Calculated properties

Task: estimate the HSE06 hybrid DFT result for NaF (P63/mmc).
Answer: calculated energy gap 7.66 eV
Experiment gives NaF (NaCl structure, Fm-3m) a band gap of 11.6 eV.

Q: What does HSE06 hybrid DFT give for the lithium aluminum arsenide Li₉Al₄As₇ (F4̄3m)?
A: The calculated energy gap is 0.96 eV.

Q: What does HSE06 hybrid DFT give for Bi2GeTe4 (R-3m)?
A: The calculated energy gap is 0.87 eV.
Experiment gives Bi2GeTe4 (R-3m) a band gap of 0.19 eV (trigonal).

Q: What does HSE06 hybrid DFT give for Cr₂O₄(OH)·H₂O (P1)?
A: The calculated energy gap is 2.57 eV.

Q: What does HSE06 hybrid DFT give for the thallium copper sulfide TlCuS (Pnma)?
A: The calculated energy gap is 0.48 eV.

Task: estimate the HSE06 hybrid DFT result for SrSeF₆ (Fm3̄m).
Answer: calculated energy gap 5.94 eV

Task: estimate the r2SCAN meta-GGA result for Ba(NH₂)₂ (C2/m).
Answer: calculated energy gap 2.80 eV

Task: estimate the r²SCAN+rVV10 result for KSiB₃ (Cm).
Answer: calculated energy gap 2.26 eV

Q: What does r²SCAN+rVV10 give for the potassium titanium telluride KTiTe (P4/nmm)?
A: The calculated energy gap is 0.00 eV.

Task: estimate the HSE06 hybrid DFT result for the mercury aluminum fluoride HgAlF₅ (Immm).
Answer: calculated energy gap 4.91 eV

Task: estimate the DD-r²SCANH with spin-orbit coupling result for Rb₂Sr(O₂)₂ (Ibam).
Answer: calculated energy gap 6.53 eV

Task: estimate the PBE0 result for HfZr2Si3O12 (Fddd).
Answer: calculated energy gap 7.35 eV

Task: estimate the HSE06 hybrid DFT result for Cs2NaLaP2 (Ibam).
Answer: calculated energy gap 1.97 eV

Q: What does HSE06 hybrid DFT give for KSnBi (P63mc)?
A: The calculated energy gap is 0.15 eV.

Task: estimate the r²SCAN+rVV10 result for MoHg₂P₂S₂ (P3̄m1).
Answer: calculated energy gap 0.00 eV

Task: estimate the r2SCAN meta-GGA result for 6H hexagonal perovskite Ba₃SrTa₂O₉.
Answer: calculated energy gap 4.67 eV

Q: What does HSE06 hybrid DFT give for the yttrium gallium oxide Y₃GaO₆ (Cmc2₁)?
A: The calculated energy gap is 5.45 eV.
Measurements on it find a band gap of 5.49 eV (powder, UV-visible absorption).

Task: estimate the DFT (PBE) result for TbTaON2 (Pnma) (remark: 4f levels left out).
Answer: calculated energy gap 1.11 eV

Task: estimate the HSE06 hybrid DFT result for the barium lead zirconium oxide BaPbZr₂O₆ (R3).
Answer: calculated energy gap 4.87 eV

Task: estimate the r2SCAN meta-GGA result for the cobalt nitride CoN (F4̄3m).
Answer: calculated energy gap 0.00 eV

Task: estimate the r2SCAN meta-GGA result for intermetallic SrPt (Fm3̄m).
Answer: calculated energy gap 0.42 eV

Task: estimate the r²SCAN+rVV10 result for the barium phosphide BaP₄ (P4₂/nmc).
Answer: calculated energy gap 1.40 eV

Q: What does r2SCAN meta-GGA give for intermetallic Zn₃Al (R3̄m)?
A: The calculated energy gap is 0.00 eV.

Q: What does r2SCAN meta-GGA give for Mn₂SiP₃ (Imm2)?
A: The calculated energy gap is 0.00 eV.

Task: estimate the r2SCAN meta-GGA result for intermetallic HfZrZn₂ (Fm3̄m).
Answer: calculated energy gap 0.00 eV

Task: estimate the r2SCAN meta-GGA result for Be₇B₂Se₁₀ (C2).
Answer: calculated energy gap 2.59 eV

Task: estimate the HSE06 hybrid DFT result for the cesium bismuth copper chloride Cs₂BiCuCl₆ (P6₃mc).
Answer: calculated energy gap 3.21 eV

Task: estimate the HSE06 hybrid DFT result for the barium lutetium zinc oxide BaLu₂ZnO₅ (Immm).
Answer: calculated energy gap 3.94 eV

Task: estimate the DFT (PBE) result for the vanadium carbide VC₂ (P6/mmm) (non-spin-polarized).
Answer: calculated energy gap 0.00 eV

Task: estimate the r²SCANh result for the calcium yttrium sulfide CaY₂S₄ (Pnma).
Answer: calculated energy gap 2.51 eV

Task: estimate the r2SCAN meta-GGA result for the lanthanum cobalt nitride La₃CoN₅ (I4/mcm).
Answer: calculated energy gap 0.00 eV

Q: What does HSE06 with spin-orbit coupling give for the cesium silver copper telluride CsAgCu₂Te₂ (P1̄)?
A: The calculated energy gap is 1.15 eV.